formula & symmetry & system & method & cell volume per atom [Å³/atom] & experimental value \\
\hline
Li$_4$CrMn$_3$O$_8$ & P$\bar{1}$, #2 & - & PBE+U & 9.4 & - \\
4H-silicon carbide & - & +1% biaxial strain parallel to (11$\bar{2}$0) & PBE & 10.7 & unstrained SiC (R3m): volume 10.35 Å³/atom (diffraction) \\
Cd$_2$SeTe & R3m, #160 & - & bond-order (force field) & 30.7 & - \\
Cd$_2$AsI & R3m, #160 & - & r2SCAN & 34.1 & - \\
Hf4CN2 & Cmme & at 10 GPa & PW91 & 13.2 & - \\
rock-salt InP & Fm-3m & - & r2SCAN & 20.7 & InP (F-43m): volume 25.41 Å³/atom (diffraction) \\
WTiCSi & R3m, #160 & - & PET-OMAD-S (machine-learned potential) & 12.7 & - \\
As$_2$OTe$_2$ & P4/nmm, #129 & 4 GPa & PBE+D3(BJ) & 20.7 & - \\